hexagonal NaLiSe2 (P63/mmc, No. 194) | PBEsol+D3(BJ) (remark: doubtful: it includes the strain energy of another functional's geometry) | energy of formation: -0.8 eV/atom
monoclinic Lu4Fe3B6 (C2/m, No. 12) | PBE | energy of formation: -0.4 eV/atom
tetragonal Hf3NbO8 (I-42m, No. 121) | RPBE (remark: doubtful: it includes the strain energy of another functional's geometry) | energy of formation: -2.9 eV/atom
orthorhombic Mg14ZnIn (Amm2, No. 38) | PET-OMat-S (machine-learned potential) | energy of formation: 0.0 eV/atom
rhombohedral KTaO3 (R3m, No. 160) | PBE | energy of formation: -2.7 eV/atom; vs measured: KTaO3 (perovskite, Pm-3m): formation enthalpy -1408 kJ/mol (powder, calorimetry)
tetragonal KLaSn2O6 (P4/mmm, No. 123) | r2SCAN | energy of formation: -2.4 eV/atom
TiCu (Pmma) | MACE-MPA-0 (machine-learned potential) | energy of formation: -0.1 eV/atom; vs measured: TiCu (P4/nmm): formation enthalpy -22.2 kJ/mol, or -0.115 eV/atom (powder, calorimetry)
monoclinic Ti3TaSi8 (Cm, No. 8) | PBEsol | energy of formation: -0.6 eV/atom
tetragonal TiTaRu2 (P4/mmm, No. 123) | PBE | energy of formation: -0.6 eV/atom
trigonal InGaN2 (P3m1, No. 156) | r2SCAN | energy of formation: -0.3 eV/atom
rhombohedral PbCdS2 (R3m, No. 160) | r2SCAN (remark: doubtful: it includes the strain energy of another functional's geometry) | energy of formation: -0.6 eV/atom
TaSiC2 (P-4m2) | RPBE | energy of formation: 0.2 eV/atom
monoclinic RuCo (Pm, No. 6) | r2SCAN (remark: doubtful: it includes the strain energy of another functional's geometry) | energy of formation: 0.2 eV/atom
tetragonal SrCa6Sn (P4/mmm, No. 123) | LDA | energy of formation: -0.2 eV/atom
Y2InGaO6 (R3) | MACE-MPA-0 (machine-learned potential) | energy of formation: -2.7 eV/atom
rhombohedral K2LiOs2O6 (R-3, No. 148) | LDA (remark: doubtful: it includes the strain energy of another functional's geometry) | energy of formation: -1.5 eV/atom
Pu2C3-type Y2C3 | r2SCAN | energy of formation: -0.5 eV/atom
Ti5NbN6 (P-3m1) | PBE | energy of formation: -1.6 eV/atom
orthorhombic TaReB (Fmmm, No. 69) | r2SCAN (remark: doubtful: it includes the strain energy of another functional's geometry) | energy of formation: -0.4 eV/atom
tetragonal Ba2ZrPbO6 (P4/mmm, No. 123) | LDA | energy of formation: -2.9 eV/atom
InGe2SbS5, free-standing 2D crystal | r2SCAN | energy of formation: -0.3 eV/atom
hexagonal ScRuP (P-62m, No. 189) | PET-OMat-S (machine-learned potential) | energy of formation: -1.2 eV/atom
monoclinic Cd5Zn3Se8 (Cm, No. 8) | PBE | energy of formation: -0.6 eV/atom
trigonal Ga2InN3 (P-3m1, No. 164) | PBEsol | energy of formation: 0.0 eV/atom